silicon carbide (SiC) (Ama2, no. 40), (100) slab, 8.6 Å film; DFT (PBEsol); nearest-neighbor distance averaged over all atoms: 1.726 angstrom; film thickness t from the outermost nuclear positions: 8.380 angstrom; minimum nearest-neighbour distance: 1.324 angstrom
Mg8Zn4O11Cl (P3m1, no. 156); DFT (PBE); calculated largest spacing between adjacent energy levels near the Fermi level: 2.240 eV; calculated HOMO-LUMO energy gap ΔEHL: 0.000 eV
Co3Al4 (Cm), (010) surface, 4.1 Å film; DFT (PBEsol); nearest-neighbor distance averaged over all atoms: 2.347 angstrom; film thickness t from the outermost nuclear positions: 2.918 angstrom; minimum nearest-neighbour distance: 2.232 angstrom
ordered AlP0.5As0.5 (R3m, no. 160), (11-20) slab, 17.8 Å film; DFT-LDA; conduction band minimum below the vacuum level: 4.6 eV
TiSnS4 (Imma), (110) surface, 12.5 Å film; DFT (PBEsol); E_surf: 0.3 J m⁻²
BiInSe3, neutral Se vacancy defect (VSe) (next to 1 Bi and 2 In) in a sheet, 20-atom cell, from the pure elements; MACE-MPA-0 (machine-learned potential); formation energy E_f: 1.5 eV
trigonal selenium, neutral vacancy (VSe), 27-atom cell, from the pure elements; PBE+D3 (remark: doubtful: it includes the strain energy of another functional's geometry); formation energy E_f: 1.2 eV
4H-Ag (P63/mmc); SevenNet-0 (machine-learned potential); V/N: 18 Å3/atom [lab value: volume 18.04 Å³/atom (diffraction)]